Within PBEsol+U, cubic perovskite KFeF3 (remark: not the ground state) is found to have a maximum site-projected spin moment of 3.461 Bohr magnetons. As measured, KFeF3 (Pm-3m) has an ordered moment of 4.4 μB (perovskite, for Fe, neutron diffraction). Within HSE06, MnFCl in F-43m, #216 (remark: not the ground state) is found to have a maximum site-projected spin moment of 4.621 Bohr magnetons. Gd9Nb4As in P63/mmc, #194 was studied in PBE+U, where its maximum site-projected spin moment equals 7.150 Bohr magnetons. MgAg2V2F14 in C2/m was studied in r²SCAN, where its maximum site-projected spin moment equals 0.940 Bohr magnetons. Within WC, Rh3O4 in Fd-3m, #227 is found to have a maximum site-projected spin moment of 1.204 Bohr magnetons. Within PBEsol, Fe5Co4Ni in R-3m, #166 (+2.25% (0001) biaxial strain, out-of-plane dimension fixed) is found to have a maximum site-projected spin moment of 2.748 Bohr magnetons and a ⟨σ∥⟩ (tension positive) of 10.40 GPa. Within vdW-DF2, CdCu3SnSiO8 in R3m is found to have a maximum site-projected spin moment of 0.536 Bohr magnetons. VO2 in Pmc21 was studied in r²SCAN (remark: not the ground state; doubtful: the cell's symmetry or starting geometry may have kept it from a lower structure), where its maximum site-projected spin moment equals 0.963 Bohr magnetons. Within r²SCAN, Li3CoB3O7 in P-1, #2 is found to have a maximum site-projected spin moment of 2.690 Bohr magnetons. Within PBE, CdMnSeTe in Cm (+1.5% uniaxial strain along [100]) is found to have a maximum site-projected spin moment of 4.090 Bohr magnetons. KGdSn2O6 in P4/mmm, #123 was studied in PBEsol, where its maximum site-projected spin moment equals 6.785 Bohr magnetons. Within PBE, Rb2V2Zn5Sb2 in Cmcm, #63 is found to have a maximum site-projected spin moment of 0.510 Bohr magnetons. Within PW91, a nanosheet of Ge2MoCrTe6 (in-plane uniaxial ε = +2%, ⊥ shortest lattice translation) is found to have a maximum site-projected spin moment of 3.348 Bohr magnetons, a total energy per atom referenced to zero strain of 2.698 meV/atom and a uniaxial stress (tension positive) of 0.999 N/m. Within PBE, O3-type NaRuO2 (uniaxial strain ε = -1.5% along [0001]) is found to have a maximum site-projected spin moment of 0.837 Bohr magnetons, a total energy per atom referenced to zero strain of 1.089 meV/atom and a uniaxial stress σ (positive in tension) of -1.758 GPa. Within HSE06, CdI2-type MnI2 (remark: not the ground state) is found to have a maximum site-projected spin moment of 4.524 Bohr magnetons. In the lab, MnI2 (P-3m1) shows an ordered moment of 4.6 μB (CdI2 type, for Mn, helimagnetic phase). Within PBEsol, CrN in I4/mmm, #139 (uniaxial strain ε = +1% along [001]) is found to have a maximum site-projected spin moment of 2.157 Bohr magnetons, a total energy per atom referenced to zero strain of 1.462 meV/atom and a uniaxial stress σ (positive in tension) of 5.791 GPa. Experiment gives unstrained CrN (orthorhombic antiferromagnetic, Pnma) an ordered moment of 2.36 μB (for Cr, neutron diffraction).